DFT results

In experiments on Ga0.75Al0.25As (alloy, F-43m), the band gap is 1.81 eV (film, 300 K, direct, reflectivity). HSE06@PBE predicts that orthorhombic AlAs₄Ga₃ (Pmm2) (under biaxial strain of -1% in the (100) plane) has a computed lowest direct band-gap energy E_dir of 1.637 eV. Experimentally, SiC (51-layer polytype, R3m) has a volume of 10.34 Å³/atom (diffraction). RPBE gives monoclinic silicon carbide (Cm) a cell volume per atom of 10.8 Å^3/atom. DFT-LDA predicts that hexagonal H₂LaNiSn (P6₃/mmc) (+3% [0001] uniaxial strain) has an average DOS within approximately ±0.2 eV of the Fermi level of 0.394 states/eV per atom. DFT (PBEsol) predicts that C40 chromium disilicide (P6₂22) (+2% [0001] uniaxial strain) has a strain energy Es of 5.265 meV per atom and a σ (uniaxial, tension positive) of 7.203 GPa. As measured, unstrained Pd3P2S8 (P-3m1) has a band gap of 2.12 eV. PBE+D3(BJ) gives Pd3P2S8 (P-3m1) (-1.5% biaxial strain in the (0001) plane, other dimensions held) a computed band gap of 1.37 eV. DFT (PBEsol) predicts that Pb2HfRuO6 (I4/m) has an average DOS within approximately ±0.2 eV of the Fermi level of 0.302 states/eV per atom, a spin polarization near the Fermi level of -84.88 % and a maximum atom-resolved spin moment of 1.350 Bohr magnetons. Tersoff (force field) gives 2H-GeSi (under biaxial strain of -2.4% in the (11-20) plane) a lowest optical phonon frequency at Γ (imaginary shown as negative) of 120.8 cm-1. DFT (PBEsol) predicts that monoclinic GaIn₂N₅Sc₂ (Cm) (shear strain of +4.5% between the [100] and [010] directions) has a strain energy Es of 4.633 meV per atom and a σ_shear of 2.557 GPa.